DFT results

crystal & symmetry & system & measured & functional & remark & result \\
\hline
GaSe & - & 2D sheet & - & PET-OMat-S (machine-learned potential) & without LO-TO splitting & highest optical phonon frequency at Γ 292 cm^-1 \\
monoclinic MgZn3O4 & Pm & P = 4 GPa & - & DFT (PBE) & - & volume per atom 12 Å^3/atom \\
trigonal CaCd2Sb2 & P-3m1 & - & volume = 28.44 Å³/atom (diffraction) & PBE+D3(BJ) & - & volume per atom 28 Å^3/atom \\
orthorhombic Sc2In3AlN6 & Fmmm & ordered, space group Fmmm, 50% unlike pairs & - & RPBE & doubtful: it includes the strain energy of another functional's geometry & enthalpy of formation -0.6 eV/atom \\
zinc-blende GaAs & F-43m & +0.8% uniaxial strain along [110] & - & bond-order (force field) & - & strain energy 0.485 meV atom⁻¹; tension-positive uniaxial stress 0.858 GPa \\
trigonal MgZnO2 & P3m1 & -0.8% biaxial strain parallel to (0001) & - & DFT (PBE) & - & volume per atom 12 Å^3/atom \\
hexagonal Ca2H3PO6 & P-62m & uniaxial strain ε = +2.4% along [0001] & - & DFT-LDA & - & strain energy 1.913 meV atom⁻¹; tension-positive uniaxial stress 2.605 GPa \\
Ti2O3 & R-3m & at 1.5 GPa & Ti2O3 (R-3c) at ambient pressure: band gap = 0.1 eV & B3PW91 & doubtful: the step to a band edge, which was taken from another method's bands, may not hold here & theoretical band gap 2.4 eV \\